Formula & Symmetry & System & observed & Functional & Remark & Result \\
\hline
cubic Cl3CsPb & - & - & - & optB86b-vdW & doubtful: it includes the strain energy of another functional's geometry & heat of formation -1.7 eV per atom \\
As2Se3 & C2/m & under biaxial strain of +2% in the (100) plane & - & PBE+D3(BJ) & without LO-TO splitting & highest-frequency Γ mode without LO–TO splitting 236 cm-1 \\
Al2CoCu & P4/mmm & - & - & MACE-MPA-0 (machine-learned potential) & - & compression modulus 157 GPa \\
gamma′-Fe4N & - & AFM, alternating (111) planes & Fe4N (Pm-3m): net moment 1.77 μB/atom (from magnetisation measurements) & rSCAN & - & net magnetization 0.0 μB per atom \\
Ca2MnO6Ti & P4/mmm & - & - & LDA & not the ground state & mean atomic volume 11 Å3/atom \\
Ga3In2Zr3 & P-6m2 & - & - & PBE & - & calculated bandgap 0.0 eV \\
Al4SSeTe2 & Pm & - & - & PBE+D3(BJ) & - & heat of formation -0.5 eV per atom \\
cubic F6MnZr & - & - & - & HSE06 & - & net magnetization 0.6 μB per atom \\